Computed values

Task: estimate the PBE result for Ga at the Mn position ($\mathrm{Ga_{Mn}}$) in rhombohedral MnZrO$_{3}$ (R3c) (1 in 8).
Answer: net μ$_{spin}$ per cell 4.002 μB and highest spin moment of any atom 3.951 μB

Task: estimate the r²SCAN+rVV10 result for Se substituting for As in In3AsSb2 (Cm) (1 in 5).
Answer: calculated electronic gap between occupied and empty levels 0.000 eV

Q: What does WC give for Cd at the Ag position ($\mathrm{Cd_{Ag}}$) in trigonal AgCu$_{2}$ (P$\bar{3}$m1) (1 in 9) (remark: doubtful)?
A: The electronic DOS in a window of about ±0.4 eV centered on the Fermi energy is 0.309 states/eV per atom.

Q: What does r²SCAN give for Zn6Te5Se (P31m)?
A: The lattice parameter along the a axis is 7.374 Å and the unit-cell parameter c is 7.013 Å.

Q: What does r²SCAN give for tetragonal Ge$_{5}$C (I$\bar{4}$m2)?
A: The electronic DOS in a window of about ±0.4 eV centered on the Fermi energy is 0.086 states/eV per atom.

Task: estimate the PBEsol result for hexagonal close-packed yttrium(10$\bar{1}$0) surface (15.6 Å film).
Answer: avg. NN distance r$_{NN}$ 3.438 Å, slab thickness d between the centres of the outermost atoms 13.33 Å and minimum interatomic distance 3.376 Å

Task: estimate the PBE result for the (001) surface of SrCuO2 (Cmcm) (4.0 Å film).
Answer: ionization potential 4.2 eV

Q: What does SevenNet-l3i5 (machine-learned potential) give for trigonal Na$_{3}$Ta$_{2}$SbO$_{9}$ (P$\bar{3}$m1)?
A: The compression modulus is 186 GPa.

Q: What does HSE06@PBE give for a sheet of r-boron nitride (R3m) (3 layers)?
A: The calculated energy gap is 5.5 eV.
In the lab, BN (R3m) shows an optical gap of 6.15 eV (film, 1 layer, 4 K, deep-UV reflectance contrast).

Task: estimate the r²SCAN result for Cd at the Ga position ($\mathrm{Cd_{Ga}}$) (next to 2 N) in orthorhombic Ga$_{4}$NAs$_{2}$Sb (Pmm2) (1 in 16).
Answer: electronic DOS in a window of about ±0.4 eV centered on the Fermi energy 0.067 states/eV per atom

Task: estimate the PBE+D3(BJ) result for the (001) surface of cubic NaTl (sodium thallide) (Fd$\bar{3}$m) (11.2 Å film) (remark: doubtful).
Answer: electronic DOS in a window of about ±0.2 eV centered on the Fermi energy 0.438 states/eV per atom

Task: estimate the PBE result for CrB-type yttrium monosilicide.
Answer: calculated energy gap 0.0 eV
Measurements on YSi (Cmcm) find a band gap of 0 eV (metallic, no gap).